Q: What does MACE-MPA-0 (machine-learned potential) give for CdMg3O4 (space group Pmm2)?
A: The softest optical mode frequency at q = 0 (negative if unstable) is 86.13 cm⁻¹.

Task: estimate the AM05 result for orthorhombic Bi₂ScSb (space group #36).
Answer: calculated E_gap 0.0 eV

Task: estimate the optB88-vdW result for CsRbMgFeH6 (space group P3m1) (remark: doubtful).
Answer: effective mass of electrons 1.92 m_0

Q: What does SevenNet-0 (machine-learned potential) give for BaCu2O2 (space group I41/amd) (+2% uniaxial strain along [100], other dimensions held)?
A: The energy relative to the unstrained structure is 1.968 meV/atom and the σ_uniaxial (tensile > 0) is 1.792 GPa.

Q: What does r²SCANh give for orthorhombic TaLiSe₃ (space group #62)?
A: The calculated E_gap is 0.6 eV.

Q: What does rev-vdW-DF2 give for Sb2AuTe4 (space group P3m1)?
A: The DOS near EF (about ±0.2 eV) is 0.514 states/eV per atom.

Task: estimate the DFT-PBEsol result for Ca2LaBiO6 (space group C2/m).
Answer: hole eff. mass (directional harmonic avg.) 1.508 m_0, shear modulus (VRH average) 48.01 GPa, modulus of elasticity (Hill average) 127.2 GPa, νH 0.325 and longitudinal wave velocity of the polycrystalline aggregate 5.649 km/s

Task: estimate the DFT-PBEsol result for tetragonal Co₂Ru₂TiHfSc₂ (space group #99) (shear strain of +2.25% between the [001] and [110] directions).
Answer: net spin moment 0.0 μB per atom

Task: estimate the rVV10 result for rhombohedral elemental fluorine (space group #166) (pressurized to 6 GPa) (remark: doubtful: two programs disagree under rVV10).
Answer: atomic volume 11 Å3/atom

Task: estimate the DFT-PBEsol result for SrCuSb (space group P4/nmm).
Answer: ΔEf -0.6 eV/atom

Q: What does DFT (r2SCAN) give for Nb5W4Cr (space group P4/mmm)?
A: The calculated E_gap is 0.0 eV.

Q: What does DFT-PBEsol give for monoclinic Co₂Cu₂TeO₆ (space group #12)?
A: The DOS near EF (about ±0.4 eV) is 0.616 states/eV per atom, the spin polarisation of the electronic states near the Fermi level is -35.34 % and the maximum site-projected spin moment is 2.398 Bohr magnetons.

Q: What does vdW-DF2 give for MgTiCdGa (space group Pmmm) (-1.5% biaxial strain in the (010) plane)?
A: The DOS near EF (about ±0.2 eV) is 0.576 states/eV per atom, the mean carrier speed at the Fermi energy is 3.737 10⁵ m/s, the energy relative to the unstrained structure is 3.694 meV/atom and the average in-plane stress (tensile positive) is -1.928 GPa.

Task: estimate the hybrid DFT (HSE06) result for hexagonal GaCoMoC (space group #186).
Answer: softest optical mode frequency at q = 0 (negative if unstable) 79.28 cm⁻¹

Task: estimate the SCAN result for CuBSeS (space group P-4).
Answer: hole eff. mass (directional harmonic avg.) 0.649 m_0

Task: estimate the SevenNet-0 (machine-learned potential) result for Cs2RuF6 (space group Fm-3m).
Answer: atomic volume 21 Å3/atom

Q: What does WC give for monoclinic Mn₂Ca₃N₄ (space group #12) (ferromagnetic) (remark: doubtful: it includes the strain energy of another functional's geometry)?
A: The ΔEf is -1.1 eV/atom.

Q: What does DFT-PBEsol give for tetragonal ZnCoZrSc (space group #99)?
A: The DOS near EF (about ±0.2 eV) is 0.884 states/eV per atom, the mean carrier speed at the Fermi energy is 2.627 10⁵ m/s, the spin polarisation of the electronic states near the Fermi level is -7.03 % and the maximum site-projected spin moment is 0.478 Bohr magnetons.

Q: What does B3PW91 give for perovskite thallium manganese trifluoride (uniaxial strain ε = -1% along [001])?
A: The maximum site-projected spin moment is 4.603 Bohr magnetons.
When unstrained TlMnF3 (cubic perovskite, Pm-3m) is measured, the ordered moment is 4.9 μB (for Mn, 4.2 K, neutron diffraction).

Task: estimate the DFT-PBEsol result for tetragonal Ga₄InPSb₄ (space group #82) (remark: without LO-TO splitting).
Answer: ω_max(Γ) 328 cm⁻¹

Task: estimate the hybrid DFT (HSE06) result for tetragonal Ni₄Pt₄Mn (space group #139).
Answer: calculated E_gap 0.0 eV

Q: What does DFT (r2SCAN) give for monoclinic Al₄Ga₃In₃P₆As₄ (space group #8)?
A: The average distance from the As site to its 4 nearest neighbors is 2.482 Å.

Q: What does MACE-MPA-0 (machine-learned potential) give for rhombohedral Al₄RuNi₂ (space group #160)?
A: The bulk modulus K is 131 GPa.

Task: estimate the OFR2 result for orthorhombic Pb₂Au₅Ca (space group #71).
Answer: DOS near EF (about ±0.2 eV) 0.318 states/eV per atom

Task: estimate the DFT (LDA) result for monoclinic BaP₃ (space group #14).
Answer: effective mass of electrons 0.65 m_0

Task: estimate the PBEsol+D3(BJ) result for rocksalt rubidium fluoride (uniaxial strain ε = +2% along [001]) (remark: without LO-TO splitting).
Answer: ω_max(Γ) 171 cm⁻¹
As measured, unstrained RbF (Fm-3m) has a highest zone-centre phonon of 156 cm⁻¹ (far-infrared reflection).

Task: estimate the revTPSS result for LiVPO5 (space group Pnma).
Answer: net spin moment 0.1 μB per atom

Q: What does r²SCAN+D3(BJ) give for triclinic C₃S₈ (space group #2)?
A: The maximum first-shell bond length around sulfur is 2.068 Å.

Task: estimate the r²SCAN+rVV10 result for rhombohedral SnSi₇C₃Ge₅ (space group #160).
Answer: calculated E_gap 0.0 eV

Q: What does DFT-PBEsol give for Ca3Cd2AsP3 (space group Cm)?
A: The DOS near EF (about ±0.2 eV) is 0.107 states/eV per atom.

Task: estimate the DFT (r2SCAN) result for orthorhombic CrV₂Si₆ (space group #21) ((100) biaxial strain, ε = +2%).
Answer: calculated E_gap 0.0 eV

Q: What does PBEsol+DMFT give for trigonal Al₂CuNiCo (space group #156) (pressurized to 3 GPa)?
A: The largest long-lived d-shell local moment in the paramagnetic state is 0.195 Bohr magnetons, the largest instantaneous d-shell magnetic moment is 1.359 Bohr magnetons and the quasiparticle mass enhancement is 1.308.